CuGaSTe in No. 160, (11-20) facet, 4.0 Å thick
functional: AM05
remark: doubtful: it includes the strain energy of another functional's geometry
E_surf: 0.25 J/m²

ordered Si0.5Ge0.5 in No. 25
functional: GFN1-xTB (tight binding)
calculated largest energy gap near the Fermi level: 0.242 eV
calculated ε(lowest unoccupied) − ε(highest occupied): 0.242 eV
experiment: Si0.5Ge0.5 (alloy, amorphous): optical gap = 1.45 eV (film, hydrogenated a-Si,Ge:H, about 50 at.% Ge, glow discharge, Tauc plot)

W4S3O5 in No. 8, freestanding sheet, layer count 1
functional: optB88-vdW
remark: doubtful
valence band maximum below the vacuum level: 5.41 eV

PbCl2-type BaCl2, La-on-Ba substitution, 12.5% La substitution
functional: DFT (PBEsol)
a: 7.705 angstrom
cell parameter along the b axis: 4.588 angstrom
lattice parameter c: 9.451 angstrom
average distance from the dopant site to its 9 nearest neighbors: 3.087 angstrom
lattice volume change on a per-atom basis: -1.931 %

YSc2In2N5 in No. 71
functional: PET-OMAD-S (machine-learned potential)
volume per atom: 12.4 Å^3/atom

Ag3Zn in No. 221, (111) facet, 4.6 Å thick
functional: vdW-DF
work function: 4.34 eV

SrMgF4 in No. 36, (010) facet, 22.1 Å thick
functional: PBE+D3(BJ)
remark: doubtful: it includes the strain energy of another functional's geometry
E_surf: 0.53 J/m²

α-cristobalite GeO2 in P41212, (001) surface, 5.4 Å film
functional: PBE0@PBE
calculated min. direct gap: 4.815 eV
experiment: bulk GeO2 (rutile, P42/mnm): band gap = 4.68 eV (10 K, optical absorption)

PdNiGeSi in No. 31, (100) facet, 6.9 Å thick
functional: DFT (PBEsol)
work function: 4.64 eV

TiMo2RuN2 in No. 44, (100) facet, 4.2 Å thick
functional: DFT (PBEsol)
work function: 3.93 eV

LiF in No. 139, Hg-on-Li substitution, +0.5% biaxial strain in the (001) plane, 1/16 doping
functional: DFT-LDA
remark: doubtful: it includes the strain energy of another functional's geometry
ΔE_sub: 7.49 eV

BiSbTe3, freestanding sheet
functional: DFT (r2SCAN)
remark: doubtful
valence band maximum below the vacuum level: 5.29 eV

orthorhombic MoGe2
functional: DFT (PBEsol)
volume per atom: 15.5 Å^3/atom
experiment: volume = 15.65 Å³/atom (diffraction)

PbSnO2 in No. 74, freestanding sheet, 2L
functional: PBE0@PBE
EA: 2.36 eV

Sc4Se2Te3S, sheet
functional: DFT (PBEsol)
formation enthalpy: -1.40 eV per atom

Sc2O2S in I4/mmm
functional: DFT (PBEsol)
a: 3.533 angstrom
lattice parameter c: 11.02 angstrom
ρ: 3.719 g/cm3
nearest-neighbor distance averaged over all atoms: 2.246 angstrom
average distance d_avg from Sc to the 4 nearest atoms: 2.049 angstrom

InTe in R3m, sheet, 1 layer
functional: PBE+D3(BJ)
remark: doubtful
electron band mass: 0.15 mₑ

YCuTe2 in P3m1, (11-20) surface, 6.4 Å film
functional: DFT-LDA
remark: doubtful: it includes the strain energy of another functional's geometry
E_surf: 0.73 J/m²

CaMgO4 in No. 14
functional: MACE-MPA-0 (machine-learned potential)
bulk modulus B: 111 GPa

LaCuPt4 in No. 65
functional: DFT (PBEsol)
density of states N(E) averaged over approximately EF ± 0.4 eV: 0.617 states/eV per atom
formation energy referenced to the P6/mmm phases of LaCu5 and LaPt5: -68.72 meV atom⁻¹

Ba2Mg in No. 140, neutral Mg-site vacancy, periodic cell with 24 atoms
functional: DFT (PBEsol)
average outward displacement of the defect's nearest neighbors: 0.028 angstrom
maximum displacement of a host atom from its unrelaxed position: 0.249 angstrom

MnBi2Se2Te2 in No. 166, freestanding sheet, layer count 1
functional: PBE+D3(BJ)
calculated band-gap energy: 0.83 eV

ordered B3Al0.5In0.5P2As2 in No. 1
functional: PET-MAD-S 1.6 (machine-learned potential)
formation enthalpy: -0.08 eV per atom

YInN2 in P4/mmm
functional: DFT (PBEsol)
density of states N(E) averaged over approximately EF ± 0.2 eV: 0.024 states/eV per atom

InGaScAlO6 in No. 146
functional: DFT (PBEsol)
volume per atom: 10.6 Å^3/atom

RhCuAl4 in No. 97, (100) facet, 12.1 Å thick
functional: DFT (PBE)
remark: doubtful
density of states N(E) averaged over approximately EF ± 0.2 eV: 0.450 states/eV per atom

In2GaAlP4 in P3m1, Zn substituting for Al, 1 in 4
functional: DFT (PBEsol)
ΔE_sub: 1.18 eV

B11 TiCu
functional: DFT (PBEsol)
density of states N(E) averaged over approximately EF ± 0.2 eV: 0.603 states/eV per atom
average band velocity magnitude at EF: 3.908 10⁵ m/s

Ta6C2N in No. 149
functional: PET-MAD-S 1.6 (machine-learned potential)
formation enthalpy: -0.82 eV per atom

AlGaNP in No. 6, C-on-N substitution (site 3 of 6), 16.7% C substitution
functional: DFT (PBE)
a: 6.050 angstrom
cell parameter along the b axis: 3.481 angstrom
lattice parameter c: 17.90 angstrom
average distance from the dopant site to its 4 nearest neighbors: 2.019 angstrom
lattice volume change on a per-atom basis: -0.181 %

AgSe in No. 216, (110) facet, 12.4 Å thick
functional: DFT (PBEsol)
work function: 5.87 eV

BaSbO2Cl in No. 63
functional: DFT (PBEsol)
volume per atom: 20.3 Å^3/atom
experiment: volume = 20.63 Å³/atom (diffraction)